{"compound": "Hf2CSi(100) surface", "space_group": "#31", "system": "6.4 Å slab", "method": "PBEsol", "work function [eV]": 4.14}
{"compound": "Pd2Zn", "space_group": "Pnma", "system": "(010) surface, 8.4 Å film", "method": "PBE", "work function [eV]": 4.63}
{"compound": "nickel monoboride (NiB)", "space_group": "#63", "system": "(001) surface plane, 10.4 Å slab", "method": "PBEsol", "work function [eV]": 5.33}
{"compound": "Zr2Ni(101) surface", "space_group": "#140", "system": "10.0 Å slab", "method": "PBEsol", "work function [eV]": 3.63}
{"compound": "ZrTiSi4(110) surface", "space_group": "#12", "system": "3.5 Å slab", "method": "PBEsol", "work function [eV]": 3.21}
{"compound": "Ta2NbC3(010) surface", "space_group": "#71", "system": "8.9 Å slab", "method": "PBEsol", "work function [eV]": 3.61}
{"compound": "marcasite-type ruthenium diantimonide(010) surface", "space_group": "#58", "system": "13.3 Å slab", "method": "r2SCAN", "work function [eV]": 4.78}
{"compound": "γ′-NbCo3(111) surface", "system": "12.4 Å slab", "method": "vdW-DF-cx", "work function [eV]": 4.62}
{"compound": "LiHg3(0001) surface", "space_group": "#194", "system": "9.4 Å slab", "method": "optB86b-vdW", "work function [eV]": 4.21}
{"compound": "hexagonal close-packed technetium(10-10) surface", "system": "7.1 Å slab", "method": "r2SCAN+rVV10", "work function [eV]": 4.60, "experimental value": "Tc (P63/mmc): work function = 4.58 eV (polycrystal)"}
{"compound": "AuSn", "system": "(10-10) film, about 12 Å thick, with palladium in place of the outermost tin", "method": "PBE", "work function [eV]": 4.62}
{"compound": "ScInAl2N4(11-20) surface", "space_group": "#166", "system": "4.6 Å slab", "method": "rev-vdW-DF2", "work function [eV]": 4.75}
{"compound": "IrCoGeSi(001) surface", "space_group": "#4", "system": "14.3 Å slab", "method": "PBEsol", "work function [eV]": 4.58}
{"compound": "pyrite palladium diselenide(001) surface", "system": "9.2 Å slab", "method": "LDA", "work function [eV]": 4.99, "experimental value": "PdSe2 (puckered pentagonal layered, Pbca): work function = 4.88 eV (film, 20 layers, Kelvin probe force microscopy)"}
{"compound": "NiSi", "space_group": "Pmmn", "system": "(100) surface, 8.9 Å film", "method": "PBE", "work function [eV]": 4.76, "experimental value": "NiSi (Pnma): work function = 4.84 eV"}
{"compound": "RuPdSi2(001) surface", "space_group": "#4", "system": "14.2 Å slab", "method": "optB86b-vdW", "work function [eV]": 4.86}